Calculated properties

orthorhombic AgLuSe2 in P212121, +2.4% uniaxial strain along [100]; PET-OMat-S (machine-learned potential); ΔE vs. the undeformed cell 2.158 meV/atom; σ_uniaxial (tensile > 0) 1.177 GPa
wurtzite GeC in P63mc, started as wurtzite; r²SCAN; volume per atom 11.9 Å³ per atom
trigonal Ga2AlSb3 in P3m1; r²SCAN (remark: doubtful: two programs disagree under PBEsol); mass per unit volume 5.055 g/cc
MgZn4O5 in P3m1, P3m1 order with 10% unlike pairs; r²SCAN; calculated minimum direct band gap 1.387 eV; vs measured: Zn0.8Mg0.2O (alloy, Fm-3m): smallest direct gap = 4.73 eV (film, abstract says band gap)
tetragonal SrCaGe2O6 in P4/mmm; GGA-PBE; ΔH_f -2.15 eV atom⁻¹
tetragonal CrCa3O4F in I4/mcm; PBE+U; maximum atom-resolved spin moment 2.800 Bohr magnetons
trigonal MnTm6Ge2S14 in P3; GGA-PBE; volume per atom 20.7 Å³ per atom
orthorhombic Al2Pb in Immm; GGA-PBE; volume per atom 22.9 Å³ per atom
1T-zirconium diselenide in P-3m1, on the lattice of SnSe2; PBE+D3(BJ); average nearest-neighbor distance 2.708 Å; Zr-site bond length averaged over the 6 nearest neighbours 2.708 Å
CsRbW4O12 in F-43m; LAK (remark: doubtful: it includes the strain energy of another functional's geometry); ΔH_f -2.38 eV atom⁻¹
CdHgSe2 in P3m1, +2.4% uniaxial strain along [1-100]; PET-OMAD-S (machine-learned potential) (remark: without LO-TO splitting); highest Γ-point phonon frequency 179 1/cm
cubic TaBaO3 in Pm-3m, +2% biaxial strain in the (111) plane; rev-vdW-DF2; calculated band gap 0.00 eV